RhS2 [Pa-3]
functional: DFT (PBEsol)
formation enthalpy: -0.51 eV atom⁻¹

HgCd3Se4 [C2/m]
functional: r2SCAN+rVV10
formation enthalpy: -0.50 eV atom⁻¹

HgSO3F [P-1]
functional: r2SCAN+D4
formation enthalpy: -1.34 eV atom⁻¹

LuSeBr [Pmmn]
functional: r2SCAN+D4
formation enthalpy: -2.09 eV atom⁻¹

AsO [P21/c]
functional: DFT (r2SCAN)
formation enthalpy: -0.84 eV atom⁻¹

CdI [P-3m1]
functional: optB86b-vdW
formation enthalpy: -0.38 eV atom⁻¹

Sc5Zr3In4N4 [P3m1]
functional: DFT (r2SCAN)
formation enthalpy: -1.31 eV atom⁻¹

In2Ga3Se3 [P-3]
functional: r2SCAN+rVV10
formation enthalpy: -0.46 eV atom⁻¹

Sn3Sb2 [R-3m]
functional: r2SCAN+rVV10
formation enthalpy: 0.01 eV atom⁻¹

Cs2SrPbF6 [R-3]
functional: DFT (r2SCAN)
formation enthalpy: -3.18 eV atom⁻¹

RaHgTeS [Cmc21]
functional: vdW-DF-cx
formation enthalpy: -1.09 eV atom⁻¹

BiSeI [Pnma]
functional: r2SCAN+rVV10
formation enthalpy: -0.48 eV atom⁻¹
measured: formation enthalpy -102.4 kJ/mol, or -0.3538 eV/atom (powder, 298 K, EMF with an ionic-liquid electrolyte)

HF [Cmc21]
functional: PBE0
formation enthalpy: -1.65 eV atom⁻¹

TaVC2 [R-3m]
functional: DFT (PBEsol)
formation enthalpy: -0.57 eV atom⁻¹

Cs2LiTaS4 [Fddd]
functional: DFT (r2SCAN)
formation enthalpy: -1.51 eV atom⁻¹

Ca2Pd3Be [R-3m]
functional: DFT (r2SCAN)
formation enthalpy: -0.63 eV atom⁻¹

NaBaSb [P63/mmc]
functional: r2SCAN+rVV10
formation enthalpy: -1.03 eV atom⁻¹

BaP2O5F2 [C2]
functional: DFT (LDA)
formation enthalpy: -2.90 eV atom⁻¹

InGaO3 [R-3]
functional: hybrid DFT (HSE06)
formation enthalpy: -1.75 eV atom⁻¹

ZrIrH6 [F-43m]
functional: DFT (r2SCAN)
formation enthalpy: -0.29 eV atom⁻¹

Cs2NaAlP2 [Ibam]
functional: rev-vdW-DF2
formation enthalpy: -0.62 eV atom⁻¹

Cs2CdO2 [I4/mmm]
functional: r2SCAN+rVV10
formation enthalpy: -1.24 eV atom⁻¹

Mg6SbAsN2 [P4/mmm]
functional: hybrid DFT (HSE06)
formation enthalpy: -0.74 eV atom⁻¹

RbNaTa2O6 [R3m]
functional: DFT (r2SCAN)
formation enthalpy: -2.84 eV atom⁻¹

ScZrMo2C4 [P-3m1]
functional: DFT (PBEsol)
formation enthalpy: -0.52 eV atom⁻¹

SrAlGe [P63/mmc]
functional: DFT (r2SCAN)
formation enthalpy: -0.56 eV atom⁻¹

NaLi2TaO4 [C2/m]
functional: DFT (r2SCAN)
formation enthalpy: -2.62 eV atom⁻¹

Sm3SnC [Pm-3m]
functional: DFT (PBEsol)
formation enthalpy: -0.57 eV atom⁻¹

(NF4)(BrF4) [I-4]
functional: r2SCAN+D4
formation enthalpy: -0.62 eV atom⁻¹

WO2Br [Imm2]
functional: DFT (r2SCAN)
formation enthalpy: -1.68 eV atom⁻¹

Re3B2 [P-3m1]
functional: r2SCAN+rVV10
formation enthalpy: -0.19 eV atom⁻¹

ScHBrCl [Cmc21]
functional: HSE06+D3
formation enthalpy: -1.69 eV atom⁻¹